First-principles data

compound; space group; system; method; remark; result; experiment
HfSTe; -; 2D sheet; GGA-PBE; doubtful; electron affinity 5.3 eV; -
LiInBr2I2; P2/m, monoclinic; -; GW (G0W0 from PBE); -; theoretical smallest direct gap 3.030 eV; -
PtPdGa2; P4/mmm, tetragonal; -; GGA-PBE; -; lowest optical phonon at the zone centre (negative if imaginary) 28.08 cm⁻¹; -
zirconium silicon sulfide (ZrSiS); P4/nmm, tetragonal; (001)-plane biaxial strain: -0.5%; DFT-LDA; -; strain normal to the (001) plane 0.346 %; -
TaNiGa2; I4/mmm; on the lattice of TaNiAl2; SCAN; -; magnetic moment 0.2 μB/atom; -
SnSi3C2Ge2; P3m1, trigonal; -; rSCAN; -; density of states within about 0.2 eV of the Fermi level 0.095 states/eV per atom; -
In2B3N3P2; Cm, monoclinic; P = 5 GPa; GGA-PBE; -; electron effective mass 0.50 m_e; -
wurtzite aluminum nitride; P63mc, hexagonal; -; PBEsol+D3; -; volume 10 Å³/atom; volume 10.43 Å³/atom (diffraction)
SrSn2Si2; P-3m1, trigonal; -; PET-OMat-S (machine-learned potential); -; volume 27 Å³/atom; -
WReSe2Te2; P3m1, trigonal; -; HSE; -; theoretical band gap 0.0 eV; -
Ga4PAs3; Amm2, orthorhombic; in the In4PAs3 lattice; GFN1-xTB (tight binding); -; "shear modulus (Hill average) 23.51 GPa; Young's modulus (Hill average) 54.41 GPa; Poisson's ratio (Hill average) 0.157; longitudinal speed of sound in a polycrystal 3.796 km/s; transverse speed of sound in a polycrystal 2.421 km/s; elastic Debye temperature 261.9 K"; -
marcasite-type OsP2; Pnnm; -0.8% uniaxial strain along [010]; CHGNet 0.3.0+D3(BJ) (machine-learned potential); -; volume 14 Å³/atom; unstrained OsP2 (Pnnm): volume 14.64 Å³/atom (diffraction)
1T-hafnium diselenide; -; -; PBE+D3(BJ); -; "elastic constant C33 46.11 GPa; elastic constant C44 14.13 GPa; Poisson's ratio (Hill average) 0.205"; -
TiTaNbCo9; P4mm; -; SCAN; -; density of states within about 0.4 eV of the Fermi level 0.806 states/eV per atom; -
HfCl4; P2/c; -; GLLB-SC; -; theoretical band gap 6.4 eV; -
W2Se3Te; P3m1, trigonal; -; PBE+D3(BJ); -; theoretical smallest direct gap 1.195 eV; -
Ti3AlN4; Pm-3m, cubic; -; PET-OMat-S (machine-learned potential); -; formation energy -1.6 eV/atom; -
Pb2ZrTiO6; P4/mmm; started as Cmmm; r²SCAN; -; "density 8.129 g/cm³; mean distance to the nearest neighbour 2.156 Å; lattice constant a 5.705 Å; lattice constant c 4.076 Å; shortest distance from Pb to another atom 2.853 Å"; -
TaCrMoC3; P3m1, trigonal; (0001) biaxial strain, ε∥ = +2%, ε⊥ = 0; MACE-MPA-0 (machine-learned potential); -; "energy relative to the unstrained cell 16.02 meV/atom; mean in-plane stress, positive in tension 12.03 GPa"; -
Li8SeS3; Pm-3m, cubic; -; revPBE; -; electron effective mass 0.40 m_e; -
HfV4C3; P63/mmc; +2% uniaxial strain along [0001]; optB88-vdW; -; density of states within about 0.4 eV of the Fermi level 0.708 states/eV per atom; -
Ni2OSe; R-3m, rhombohedral; -; GGA-PBEsol; -; volume 11 Å³/atom; -
ZrTaGe2Si2; C2; -; GGA-PBEsol; -; density of states within about 0.2 eV of the Fermi level 0.255 states/eV per atom; -
CaCdZn; Ima2, orthorhombic; (001)-plane biaxial strain: +3%; GGA-PBE; -; volume 25 Å³/atom; -
Ba3Pb2O7; I4/mmm, tetragonal; -; GGA-PBEsol; -; theoretical band gap 0.4 eV; -
CsRbSnBr3I3; C2, monoclinic; -; GGA-PBE; -; volume 42 Å³/atom; -
chalcopyrite NaPN2; I-42d; -2.4% biaxial strain in the (001) plane; GGA-PBE; -; volume 11 Å³/atom; unstrained NaPN2 (I-42d): volume 10.78 Å³/atom (diffraction)
Ga5PAs4; R3m, rhombohedral; (0001)-plane biaxial strain: +1.5%; GGA-PBEsol; -; theoretical smallest direct gap 0.408 eV; unstrained GaP0.2As0.8 (alloy, F-43m): band gap 1.65 eV (300 K, direct, electroreflectance)
ZrSnSe2S2; -; 2D sheet; GGA-PBE; doubtful; work function 6.0 eV; -
Ge2ZrHfO6; Amm2; -; GGA-PBE; -; hole mass (harmonic mean over directions) 0.853 m_e; -
Cd5PbSe6; P-3m1, trigonal; -; GGA-PBEsol; -; "lattice constant a 4.024 Å; lattice constant c 19.75 Å; density 7.452 g/cm³; mean distance to the nearest neighbour 2.825 Å"; -
Pt2PdNiSi4; Pm, monoclinic; P = 12 GPa; GGA-PBE; -; volume 14 Å³/atom; -